{"compound": "Hf2S8TiZr", "space_group": "C222", "method": "PBEsol", "remark": "doubtful: it includes the strain energy of another functional's geometry", "enthalpy of formation [eV/atom]": -1.40}
{"compound": "MoNbS2Se2", "space_group": "P-6m2", "system": "+1.5% isotropic strain within the (0001) plane", "method": "LDA", "DOS within ~0.2 eV of EF [states/eV per atom]": 0.513}
{"compound": "GaGeSbTe4", "system": "two-dimensional crystal", "method": "PBE", "enthalpy of formation [eV/atom]": -0.12}
{"compound": "ordered Si2.25Ge0.75N4", "space_group": "P1", "method": "PBE", "elastic Debye temperature θD [K]": 841.3}
{"compound": "Fe9GePt2", "space_group": "Cmmm", "method": "PET-OMat-S (machine-learned potential)", "enthalpy of formation [eV/atom]": -0.08}
{"compound": "F2S2SiSr", "space_group": "Pmn21", "method": "LDA", "remark": "doubtful: it includes the strain energy of another functional's geometry", "enthalpy of formation [eV/atom]": -2.12}
{"compound": "BaYCo4O7", "space_group": "Cmc21", "expt.": "BaYCo4O7 (orthorhombic Pbn2_1, Pna21): ordered moment 2.19 μB (for Co, 2 K, Co in kagome layers, neutron diffraction)", "method": "PBE+U", "max. atomic spin moment ms [μB]": 2.940}
{"compound": "BFeSe3", "space_group": "R-3c", "method": "PBE", "remark": "doubtful", "ρ_calc [g/cc]": 5.986, "mean nearest-neighbour distance [Å]": 2.041, "unit-cell parameter a [Å]": 5.907, "unit-cell parameter c [Å]": 16.72, "mean first-shell distance ⟨R⟩ for the Se site [Å]": 1.946}
{"compound": "ordered Na0.5K1.5S", "space_group": "Fd-3m", "method": "MACE-MPA-0 (machine-learned potential)", "enthalpy of formation [eV/atom]": -0.86}
{"compound": "Cr3O7PbTb", "space_group": "Cmm2", "method": "PBE+U", "unit-cell parameter a [Å]": 10.99, "b lattice parameter [Å]": 11.23, "unit-cell parameter c [Å]": 5.551}
{"compound": "AlBN2", "space_group": "R3m", "system": "at 2.5 GPa", "method": "PBEsol", "ΔV/V [%]": -0.974}
{"compound": "K4ZnAs2", "space_group": "R-3m", "expt.": "volume 36.67 Å³/atom (293 K, diffraction)", "method": "PET-MAD-S 1.6+D3(BJ) (machine-learned potential)", "atomic volume [A^3/atom]": 35.2}
{"compound": "Mg2Y", "space_group": "P63/mmc", "method": "MACE-MPA-0 (machine-learned potential)", "enthalpy of formation [eV/atom]": 0.04}
{"compound": "B2NP", "space_group": "P3m1", "system": "+2% isotropic strain within the (11-20) plane", "method": "PBE", "lowest zone-centre optic mode frequency (negative when imaginary) [cm⁻¹]": 281.5}
{"compound": "Pb4Pt", "space_group": "P4/nbm", "system": "-2.25% isotropic strain within the (100) plane", "expt.": "unstrained Pb4Pt (P4/nbm): volume 26.55 Å³/atom (diffraction)", "method": "PBE", "atomic volume [A^3/atom]": 27.6}
{"compound": "SnSi3Ge4", "space_group": "I212121", "method": "LDA", "remark": "doubtful: it includes the strain energy of another functional's geometry", "enthalpy of formation [eV/atom]": 0.08}